Calculated properties

When P-site As in GaP (R-3m) (doped at 1 in 14, biaxially strained by +0.75% in the (0001) plane) is calculated with PBEsol, the a-axis lattice constant is 3.856 Å, the lattice constant c is 19.10 Å, the mean dopant-site bond length (CN = 4) is 2.420 Å and the volume change per atom is 0.387 %.

We ran LDA on BiAuO3 (Ama2) and found that its theoretical Eg (direct) is 1.055 eV.

We ran PBE on Sn-site As (next to 2 Ge and 2 Sn) in Sn2GeSi (Pmm2) (dopant: As, 12.5%) and found that its near-Fermi-level density of states (DOS, window half-width ≈ 0.4 eV) is 0.183 states/eV per atom.

We ran SevenNet-0 (machine-learned potential) on SnSiO4 (Pmn2_1) and found that its cell volume per atom is 10 Å^3/atom.

When the (100) surface of NaFeAs (P4/nmm) (7.7 Å film) is calculated with LDA (remark: doubtful), the electron work function is 3.3 eV. In experiments on NaFeAs (P4/nmm), the work function is 2.45 eV (on the (001) face, by laser photoemission, on a cleaved crystal).

When a neutral C-on-Si antisite defect (site 2 of 4) in MoSi4C5 (P3m1) (40-site supercell) is calculated with GFN1-xTB (tight binding) (remark: doubtful: the average over energy may be far from the value at the Fermi level itself, and can even change the other way), the near-Fermi-level density of states (DOS, window half-width ≈ 0.4 eV) is 0.207 states/eV per atom.

We ran PBEsol on the (11-20) HgCdSTe surface (P3m1) (8.7 Å thick) and found that its ionization potential is 5.5 eV.

We ran PBE0@PBE on the (0 1 0) Zn2SSe surface (Cm) (3.9 Å thick) and found that its theoretical VBM–CBM gap is 4.8 eV.

We ran PBE on a (0 0 1) slab of low cristobalite (SiO2) (12.4 Å thick) and found that its surface energy γ is 1.9 J m-2. When SiO2 (amorphous) is measured, the mean surface energy is 0.27 J/m² (surface enthalpy).

We ran r2SCAN on Ca6SnPbO2 (Fm-3m) and found that its Hill shear modulus is 50.49 GPa, its Hill-averaged Young's modulus is 118.0 GPa, its Voigt-Reuss-Hill Poisson ratio ν_VRH is 0.169, its aggregate compressional wave velocity VP is 5.378 km s⁻¹, its transverse sound velocity vt of the polycrystalline aggregate is 3.396 km s⁻¹ and its Debye temperature from elastic constants is 392.9 K.

We ran PBE on the (1 0 0) VCoAg surface (Imm2) (5.9 Å thick) (remark: doubtful) and found that its near-Fermi-level density of states (DOS, window half-width ≈ 0.2 eV) is 1.526 states/eV per atom.

We ran RPBE on the (0 1 0) In2AlPAs2 surface (Cm) (6.2 Å thick) and found that its electron affinity (EA) is 4.5 eV.

When Sr-site Ba in SrAl4 (I4/mmm) (1 in every 5 substituted) is calculated with r2SCAN, the a-axis lattice constant is 4.465 Å, the lattice constant c is 11.26 Å, the mean dopant-site bond length (CN = 16) is 3.516 Å and the volume change per atom is 1.249 %.

When Se-site Bi in Cd2SeTe (R3m) (1 in every 7 substituted) is calculated with RPBE, the net spin magnetization integrated over the cell is 1 Bohr magnetons and the largest single-site spin moment (m_max) is 0.181 Bohr magnetons.

When the (1 0 0) ThRu2Ge2 surface (I4/mmm) (4.2 Å thick) is calculated with r2SCAN, the near-Fermi-level density of states (DOS, window half-width ≈ 0.2 eV) is 0.741 states/eV per atom.

We ran PBEsol on GaAuS3 (Cc) (remark: doubtful) and found that its mass per unit volume is 5.796 g/cc and its avg. NN distance rNN is 2.330 Å.

We ran PBEsol on P substituting for Si (site 3 of 4) in SnSi4C5 (R3m) (1 in 16) (remark: doubtful) and found that its ΔE_sub is 1.6 eV.

When Na-site Cd in NaSn5 (P-42_1m) (1 in every 4 substituted) is calculated with PBEsol, the ΔE_sub is 1.1 eV.

We ran PBEsol on a neutral Ga vacancy in GaAs (P3m1) (36-site supercell) (remark: doubtful) and found that its net spin magnetization integrated over the cell is 0.209 Bohr magnetons and its largest single-site spin moment (m_max) is 0.026 Bohr magnetons.

When CuAu-ordered Ga2AsP is calculated with GFN1-xTB (tight binding), the Debye temperature from elastic constants is 315.8 K.

We ran HSE06 on a slab model of the (10-10) surface of NbN (approximately 10 Å thick) (remark: doubtful: this k-mesh is coarse for a metal) and found that its electron work function is 3.5 eV.

When spinel ZnIn2O4 is calculated with PBE, the bulk modulus B0 is 135 GPa.

When the (11-20) SnCd2Se2Te surface (P-3m1) (6.3 Å thick) is calculated with PBEsol, the surface energy γ is 0.6 J m-2.

We ran PBEsol on SnSi5 (P3m1) and found that its theoretical energy of the lowest unoccupied state relative to the highest occupied state is 0.000 eV.